## tetragonal BCa₃N₃ (space group No. 123)
DFT-PBEsol results
volume per atom: 14 Å³/atom
lab value: volume 14.78 Å³/atom (diffraction)

## tetragonal NiW₂ (space group No. 140)
DFT (r2SCAN) results
crystal density: 16.83 g/cm^3
nearest-neighbor distance averaged over all atoms: 2.481 Å
a: 5.965 Å
cell length c: 4.728 Å
average of the 10 shortest interatomic distances from the Ni site: 2.505 Å

## cubic HfMgPtZn (space group No. 216)
hybrid DFT (HSE06) results
elastic modulus C44: 80.32 GPa
Poisson's ratio ν_H in the Hill approximation: 0.324
longitudinal sound speed in the polycrystalline material: 4.190 km/s
transverse wave speed c_T in a polycrystalline solid: 2.136 km/s
θ_D^el: 277.2 K

## monoclinic As₂LuNaO₇ (space group No. 5)
DFT (r2SCAN) results
crystal density: 4.971 g/cm^3
nearest-neighbor distance averaged over all atoms: 1.779 Å
a: 7.072 Å
cell parameter along the b axis: 9.025 Å
cell length c: 4.923 Å
lattice angle β of the conventional cell: 102.1 °

## Co3In2B2 (space group Cmmm)
DFT (r2SCAN) results
volume per atom: 12 Å³/atom

## orthorhombic BaCaGe₂Zn₂ (space group No. 44)
hybrid DFT (HSE06) results
D(E) averaged from about 0.4 eV below to about 0.4 eV above E_F: 0.148 states/eV per atom
mixing enthalpy with respect to P63/mmc BaZnGe and P63/mmc CaZnGe: 31.43 meV/atom

## rhombohedral ClH₆IO₂ (space group No. 160)
HSE06+D3 results
volume per atom: 14 Å³/atom

## rhombohedral AlLaLuO₆Y (space group No. 146)
DFT-PBEsol results
volume per atom: 12 Å³/atom